Computed values

Formula	Space group	Theory	Remark	Result	experiment
GeNi3PdSi	No. 51	PET-OMat-S (machine-learned potential)	-	Hill shear modulus 57.23 GPa; VRH-averaged elastic modulus E 154.6 GPa; Poisson's ratio (Hill) 0.351; isotropic aggregate VP 5.432 km/s; aggregate shear-wave velocity VS 2.603 km/s; Debye temperature from elastic wave velocities 374.9 K	-
S2SeTe2Zn5	No. 21	MACE-MPA-0 (machine-learned potential)	-	Hill shear modulus 22.19 GPa; VRH-averaged elastic modulus E 58.29 GPa; maximum phonon frequency at Γ (simulation cell) 269.2 cm-1; relative energy E_rel (reference: Imm2 ordering) -0.527 meV atom⁻¹	-
LuGaO3	P63cm	DFT (PBEsol)	-	Hill shear modulus 81.87 GPa; VRH-averaged elastic modulus E 212.9 GPa; second-order elastic constant C11 247.7 GPa; second-order elastic constant C12 117.2 GPa; second-order elastic constant C13 140.7 GPa; second-order elastic constant C33 328.0 GPa	-
CdCu2O3	No. 156	MACE-MPA-0 (machine-learned potential)	-	Hill shear modulus 15.15 GPa; VRH-averaged elastic modulus E 43.43 GPa; second-order elastic constant C11 140.8 GPa; second-order elastic constant C12 94.48 GPa; second-order elastic constant C13 84.49 GPa; second-order elastic constant C33 172.8 GPa	-
CoFe2Ni	No. 38	MACE-MPA-0 (machine-learned potential)	doubtful: it relaxed to a cell whose proportions differ from the given one's by over 8%	Hill shear modulus 54.62 GPa; VRH-averaged elastic modulus E 146.1 GPa	-
In3CuSn	Cm	PET-OMat-S (machine-learned potential)	-	Hill shear modulus 3.80 GPa; VRH-averaged elastic modulus E 11.09 GPa; Poisson's ratio (Hill) 0.461; isotropic aggregate VP 2.684 km/s; aggregate shear-wave velocity VS 0.721 km/s; Debye temperature from elastic wave velocities 84.96 K	-
Al6TaTi	No. 65	PET-MAD-S 1.6 (machine-learned potential)	-	Hill shear modulus 98.57 GPa; VRH-averaged elastic modulus E 228.4 GPa; Poisson's ratio (Hill) 0.159; isotropic aggregate VP 6.836 km/s; aggregate shear-wave velocity VS 4.354 km/s; Debye temperature from elastic wave velocities 570.3 K	-
BiGeInTe4	No. 3	PET-OMAD-S (machine-learned potential)	-	Hill shear modulus 13.09 GPa; VRH-averaged elastic modulus E 33.68 GPa	-
rock-salt BN	-	r2SCAN+rVV10	-	Hill shear modulus 331.3 GPa; VRH-averaged elastic modulus E 778.8 GPa; relative total energy (R3m phase taken as zero) 1884 meV atom⁻¹; Poisson's ratio (Hill) 0.175	BN (F-43m): Poisson's ratio = 0.12 (single crystal, dense-aggregate value from single-crystal elastic constants); BN (cubic, F-43m): shear modulus = 405 GPa (polycrystal, 298 K, binderless sintered, grain size 2-12 um); BN (phase not stated): Young's modulus = 83 GPa (ceramic, hot pressed, about 5% porosity)
CHfMoN	No. 156	PET-OMAD-S (machine-learned potential)	-	Hill shear modulus 150.2 GPa; VRH-averaged elastic modulus E 384.4 GPa; second-order elastic constant C11 502.6 GPa; second-order elastic constant C12 192.7 GPa; second-order elastic constant C13 168.1 GPa; second-order elastic constant C33 549.0 GPa	-
Be3Cd2S7Zn2	No. 160	MACE-MPA-0+D3(BJ) (machine-learned potential)	-	Hill shear modulus 29.59 GPa; VRH-averaged elastic modulus E 78.85 GPa; second-order elastic constant C11 118.4 GPa; second-order elastic constant C12 51.60 GPa; second-order elastic constant C13 50.49 GPa; second-order elastic constant C33 172.5 GPa	-
Al2AsInP2	No. 119	GFN1-xTB (tight binding)	-	Hill shear modulus 27.59 GPa; VRH-averaged elastic modulus E 73.04 GPa; second-order elastic constant C11 112.1 GPa; second-order elastic constant C12 42.07 GPa; second-order elastic constant C13 58.14 GPa; second-order elastic constant C33 82.27 GPa	-